Simulation summary

## ordered Sn0.5Ge0.5S0.25Te0.75 in R3m, #160, under biaxial strain of +3% in the (0001) plane
GGA-PBEsol results
lowest optical phonon frequency at Γ (imaginary shown as negative): -42.65 cm⁻¹

## Zn2TiSi in P4/mmm, #123
SOGGA results
lowest optical phonon frequency at Γ (imaginary shown as negative): 161.4 cm⁻¹

## tin dioxide in P1, #1
GGA-PBEsol results
mean high-frequency relative permittivity: 2.588
long-wavelength index of refraction (isotropic average): 1.609
experimental value: SnO2 (P42/mnm): electronic permittivity 4.05 (average over crystal directions); SnO2 (cassiterite, P42/mnm): refractive index 2.029 (single crystal, at 589 nm, mean of the principal indices)

## TiCs2Br5I in I4mm, #107
r²SCAN+rVV10 results
remark: doubtful
conduction-band effective mass: 1.97 m_e

## HgAg2SiSeTe3 in Cm, #8
HSE06 results
calculated E_g: 0.86 eV

## ZrFe4Au in F-43m, -1.5% biaxial strain in the (001) plane, other dimensions held
HSE06 results
electronic density of states near the Fermi level (within about 0.2 eV): 0.506 states/eV per atom
spin polarisation of the electronic states near the Fermi level: -8.63 %
max. atomic spin moment m_s: 2.974 μB
total energy per atom referenced to zero strain: 6.663 meV per atom
mean in-plane stress σ_∥ (positive = tensile): -5.147 GPa

## NiMoTi in I4mm, #107
GGA-PBEsol results
bulk modulus B_0: 205 GPa

## CuZrTi in I4mm, #107
r²SCAN results
calculated E_g: 0.00 eV

## hexagonal lanthanum oxide in P-3m1, #164, uniaxially strained by -0.75% along [1-100]
WC results
total energy per atom referenced to zero strain: 0.338 meV per atom
uniaxial stress (tension positive): -0.858 GPa

## Mo3Ta2C2N3 in P-6m2, #187
r²SCAN+D3(BJ) results
electronic density of states near the Fermi level (within about 0.2 eV): 0.269 states/eV per atom

## Pt3YP in I4mm, #107
r²SCAN results
heat of formation: -1.11 eV/atom

## ordered Si0.75Ge0.25S2 in P1, #1
r²SCAN+D3(BJ) results
ρ_calc: 2.465 g/cm^3
mean nearest-neighbor separation: 2.137 Å
unit-cell parameter a: 5.874 Å
b-axis lattice constant: 6.179 Å
c-axis length: 7.886 Å
average distance d_avg from Si to the 4 nearest atoms: 2.134 Å

## AlNbZrC in P-6m2, #187
HSE06 results
electronic density of states near the Fermi level (within about 0.2 eV): 0.282 states/eV per atom

## ordered Sn0.5Ge0.5Se2 in C2/m, #12, under biaxial strain of -1.5% in the (100) plane
r²SCAN+D3(BJ) results
unit-cell parameter a: 13.97 Å
b-axis lattice constant: 3.661 Å
c-axis length: 6.345 Å
ρ_calc: 5.809 g/cm^3
mean nearest-neighbor separation: 2.580 Å
shortest Se–X distance (X in the first shell): 2.552 Å

## InCuHfSe3 in Cmcm
optB88-vdW results
remark: doubtful
directional harmonic mean hole mass ⟨1/m_h*⟩⁻¹: 0.414 m_e

## CuIrCa2N2 in Pmmm, #47
GGA-PBEsol results
bulk modulus B_0: 116 GPa

## Sn2Pt5Pd in I4/mmm, #139
revTPSS results
remark: doubtful: it includes the strain energy of another functional's geometry
mixing enthalpy with respect to Pm-3m Pt3Sn and Pm-3m Pd3Sn: -12.62 meV per atom

## AlNiRuMg in F-43m, #216
GGA-PBEsol results
heat of formation: -0.34 eV/atom

## AlGa3SbN3 in Pm, #6
r²SCAN results
lowest optical phonon frequency at Γ (imaginary shown as negative): 86.70 cm⁻¹

## Zn4Ni2Mn in R-3m, #166
r²SCAN results
magnetic moment: 0.63 Bohr magnetons per atom

## Zn2Cu6N in Fm-3m, #225
HISS results
electronic density of states near the Fermi level (within about 0.2 eV): 0.265 states/eV per atom

## Ru3Ta in Pm-3m, #221
GGA-PBEsol results
resistivity ρ at 300 K: 11.9 μΩ-cm

## MoNb2Zr3N6 in P3m1, #156
r²SCAN results
mean atomic volume: 11.2 Å³ per atom

## SnBaNa2Cl6 in R3, #146
r²SCAN results
lowest optical phonon frequency at Γ (imaginary shown as negative): 61.97 cm⁻¹